SrPd5 (P6/mmm): theory against experiment

Volume: calculated: PET-OMAD-S (machine-learned potential) 18.08 Å³/atom; r2SCAN+rVV10+SOC 18.27 Å³/atom; DFT (r2SCAN) 18.55 Å³/atom; DFT (LDA) 17.51 Å³/atom; r2SCAN+SOC 18.56 Å³/atom; PET-MAD-S 1.6 (machine-learned potential) 18.55 Å³/atom; vdW-DF-cx 18.18 Å³/atom; DFT-PBE 19.12 Å³/atom; MACE-MPA-0 (machine-learned potential) 19.27 Å³/atom; DFT-PBEsol 18.07 Å³/atom; SevenNet-l3i5 (machine-learned potential) 19.22 Å³/atom; hybrid DFT (HSE06) 18.75 Å³/atom; WC 18.12 Å³/atom; vdW-DF2 20.91 Å³/atom | experiment: 18.37 Å³/atom (diffraction); 18.66 Å³/atom (diffraction)
Density: calculated: DFT (LDA) 9.762 g/cm³; r2SCAN+rVV10 9.39 g/cm³; DFT (r2SCAN) 9.24 g/cm³; vdW-DF-cx 9.43 g/cm³; DFT-PBEsol 9.489 g/cm³ | experiment: 9.266 g/cm³ (Cu5Ca type)
Lattice constant c: calculated: DFT (r2SCAN) 4.388 Å; DFT-PBEsol 4.358 Å; DFT (LDA) 4.317 Å | experiment: 4.416 Å (diffraction); 4.392 Å (diffraction)
Lattice constant a: calculated: DFT-PBEsol 5.36 Å; DFT (r2SCAN) 5.413 Å; DFT (LDA) 5.309 Å | experiment: 5.383 Å (diffraction)